Computed values

Task: estimate the rev-vdW-DF2 result for SbB2N3 (Amm2, #38) (remark: doubtful).
Answer: electronic density of states near the Fermi level (within about 0.4 eV) 0.104 states/eV per atom

Task: estimate the optB88-vdW result for IrNi2Cu (Pmmm).
Answer: electronic density of states near the Fermi level (within about 0.4 eV) 1.355 states/eV per atom, spin polarisation of the electronic states near the Fermi level -5.70 % and maximum spin magnetic moment on a single atom 0.163 μB

Q: What does PBE+D3(BJ) give for ZrPbTe4 (Cmc21, #36) (keeping the ZrGeTe4 lattice)?
A: The electronic density of states near the Fermi level (within about 0.4 eV) is 0.244 states/eV per atom.

Q: What does optB88-vdW give for TaMoS4 (C2/m, #12) (+3% [010] uniaxial strain) (remark: doubtful)?
A: The electronic density of states near the Fermi level (within about 0.4 eV) is 0.423 states/eV per atom.

Q: What does DFT (LDA) give for Pb3C2Ge (P63mc, #186)?
A: The electronic density of states near the Fermi level (within about 0.4 eV) is 0.288 states/eV per atom.

Q: What does DFT-PBE give for WFeB (Fmmm, #69)?
A: The electronic density of states near the Fermi level (within about 0.4 eV) is 0.660 states/eV per atom and the maximum spin magnetic moment on a single atom is 1.945 μB.
As measured, WFeB (Pnma) has an ordered moment of 0.8 μB (for Fe, 8 K, neutron powder diffraction).

Q: What does DFT (LDA) give for W3MoS2Te6 (Pm, #6) (-1.2% [100] uniaxial strain)?
A: The electronic density of states near the Fermi level (within about 0.4 eV) is 0.295 states/eV per atom.

Task: estimate the DFT-PBE result for HfTi2VO8 (P2) (remark: doubtful).
Answer: electronic density of states near the Fermi level (within about 0.4 eV) 0.261 states/eV per atom and spin polarisation of the electronic states near the Fermi level 92.84 %

Task: estimate the DFT (LDA) result for HfTi2V3N6 (C2/m) (+2% uniaxial strain along [001]).
Answer: electronic density of states near the Fermi level (within about 0.4 eV) 0.567 states/eV per atom

Task: estimate the DFT-r2SCAN result for TiMoN (I41md, #109).
Answer: electronic density of states near the Fermi level (within about 0.4 eV) 0.718 states/eV per atom

Q: What does LDA (VWN) give for ZrMoSn2S4Se4 (P3m1, #156)?
A: The electronic density of states near the Fermi level (within about 0.4 eV) is 0.400 states/eV per atom.

Q: What does DFT-PBEsol give for AuAg9In2 (Cmmm, #65)?
A: The electronic density of states near the Fermi level (within about 0.4 eV) is 0.290 states/eV per atom.

Task: estimate the WC result for Co2Al13Cd (Amm2, #38) (under biaxial strain of -1% in the (001) plane).
Answer: electronic density of states near the Fermi level (within about 0.4 eV) 0.402 states/eV per atom

Task: estimate the DFT (LDA) result for Sr2NbRuO6 (I4/m, #87) (remark: doubtful).
Answer: electronic density of states near the Fermi level (within about 0.4 eV) 0.351 states/eV per atom

Q: What does DFT-PBE give for AlMn (P4/mmm, #123) (remark: not the ground state)?
A: The electronic density of states near the Fermi level (within about 0.4 eV) is 1.348 states/eV per atom and the maximum spin magnetic moment on a single atom is 1.659 μB.
Experimentally, AlMn (τ, P4/mmm) has an ordered moment of 1.94 μB (for Mn).

Q: What does r2SCAN+rVV10 give for V2S3Se (P-6m2, #187) (under biaxial strain of -1.5% in the (0001) plane)?
A: The electronic density of states near the Fermi level (within about 0.4 eV) is 0.306 states/eV per atom, the spin polarisation of the electronic states near the Fermi level is -24.42 % and the maximum spin magnetic moment on a single atom is 0.979 μB.

Task: estimate the DFT-r2SCAN result for La3Ta2N3O4 (I-4m2) (-2.25% uniaxial strain along [110], other dimensions held).
Answer: electronic density of states near the Fermi level (within about 0.4 eV) 0.249 states/eV per atom, energy difference ΔE with respect to the unstrained lattice 7.127 meV/atom and σ (uniaxial, tension positive) -7.338 GPa

Q: What does DFT-PBE give for Mo4InSe8 (F-43m) (remark: doubtful: the average over energy may be far from the value at the Fermi level itself, and can even change the other way)?
A: The electronic density of states near the Fermi level (within about 0.4 eV) is 0.392 states/eV per atom.

Q: What does LDA (VWN) give for FePt2Ni9 (P4/mmm, #123) (under biaxial strain of +1% in the (110) plane)?
A: The electronic density of states near the Fermi level (within about 0.4 eV) is 1.321 states/eV per atom, the spin polarisation of the electronic states near the Fermi level is -47.61 % and the maximum spin magnetic moment on a single atom is 2.794 μB.

Q: What does DFT-PBEsol give for Co3Au2Ag3Sn4 (P2/m, #10)?
A: The electronic density of states near the Fermi level (within about 0.4 eV) is 0.666 states/eV per atom, the spin polarisation of the electronic states near the Fermi level is -31.73 % and the maximum spin magnetic moment on a single atom is 0.902 μB.

Task: estimate the DFT-PBEsol result for AuGaTe2 (Cmmm, #65) (P4/mmm chemical order, 67% hetero-pairs) (remark: doubtful: the k-mesh, or the interpolation on it, may be too coarse).
Answer: electronic density of states near the Fermi level (within about 0.4 eV) 0.483 states/eV per atom

Q: What does DFT-r2SCAN give for Ag3Pt (Pm-3m)?
A: The electronic density of states near the Fermi level (within about 0.4 eV) is 0.285 states/eV per atom.

Q: What does PBE+D3(BJ) give for AlB2Sb3 (P-6m2, #187)?
A: The electronic density of states near the Fermi level (within about 0.4 eV) is 0.333 states/eV per atom.

Q: What does DFT (LDA) give for FeZnTe2 (P-4m2) (+3.6% biaxial strain in the (001) plane) (remark: doubtful)?
A: The electronic density of states near the Fermi level (within about 0.4 eV) is 0.879 states/eV per atom.